Simulation summary

According to r2SCAN meta-GGA, Na2MnCl4 (Pbam) has a volume of 22.5 Å³ per atom. In the lab, Na2MnCl4 (Pbam) shows a volume of 22.66 Å³/atom (diffraction). At the DFT (PBE) level, Cs2AgI3 (Cmc21) shows a calculated least direct gap of 2.68 eV. According to r2SCAN+U, Na2Ni3O5 (C2/m) has a density of 5.23 g/cm³, an energy above competing phases of 42 meV/atom and a states at Fermi level of 0.19 per eV per atom. At the r2SCAN+U+rVV10 level, Rb2CuFeCl6 (Fm-3m) shows a density of 3.57 g/cm³ and an energy above competing phases of 19 meV/atom. At the HSE06 hybrid DFT level, CdB2O4 (P21/c) shows a net moment of 0.00 μB per atom. At the HSE06 hybrid DFT level, scheelite-type BaWO4 shows a calculated band gap of 6.32 eV. According to r2SCAN+rVV10, tetragonal double perovskite Sr2CaWO6 has a density of 6.01 g/cm³, an energy above competing phases of 16 meV/atom and a cohesive energy of 6.26 eV/atom. At the HSE06 hybrid DFT level, KCu3O2 (P-3m1) shows a calculated band gap of 2.73 eV. At the r2SCAN+U level, K2MnO4 (C2/m) (remark: the magnetic order is undecided) shows a largest atomic moment of 0.83 μB, a magnetisation of 0.10 T and a lead of parallel spins over the best other order of 0.0 meV per magnetic atom. At the HSE06+D3 level, (C2H10N2)(Br2)Br2 (C2/c) shows a calculated band gap of 3.57 eV. At the r2SCAN meta-GGA level, BaSr2V2O8 (R-3m) shows an energy of formation of -3.13 eV per atom. According to DFT (PBE), CeAu2Si2 (I4/mmm) has a volume of 19.3 Å³ per atom. Measurements on it find a volume of 19.16 Å³/atom (diffraction). According to HSE06 hybrid DFT, TmAgF4 (P4/nbm) (remark: 4f levels left out) has a calculated least direct gap of 4.77 eV. At the r2SCAN+rVV10 level, FrSrSb (P-6m2) shows a volume of 52.3 Å³ per atom. According to r2SCAN meta-GGA, Mn3Si (Pm-3m) has a calculated band gap of 0.00 eV. When Mn3Si (Fm-3m) is measured, the band gap is 0 eV (metallic, no gap). According to an optimally tuned hybrid (PBE-based), (H3O)2Sr(SO4)2 (R-3) has a tuned share of exact exchange at short range of 40.1 % and a spread of the Wannier function that it's tuned on of 3.17 Å². At the r2SCAN meta-GGA level, V2O3(OH) (Pm) shows a net moment of 0.43 μB per atom. According to r2SCAN meta-GGA, Al(HF2)F2 (C2/m) has a bulk modulus of 51 GPa. According to r2SCAN+U, Cu2AlCrO4 (P-3m1) has a volume of 10.4 Å³ per atom. At the DFT (PBE) level, Li4Zn3O5 (I-4m2) shows an energy of formation of -1.62 eV per atom. According to r2SCAN+U, FeThI5Cl (P1) has an energy of formation of -1.19 eV per atom. At the r2SCAN meta-GGA level, Mg3Fe2H14 (P-4) shows an energy of formation of -0.16 eV per atom. At the DFT (PBE) level, ErB2C2 (P4/mbm) shows an energy of formation of -0.44 eV per atom. At the r2SCANh level, Sr3TeO4I2 (Amm2) shows a volume of 23.2 Å³ per atom.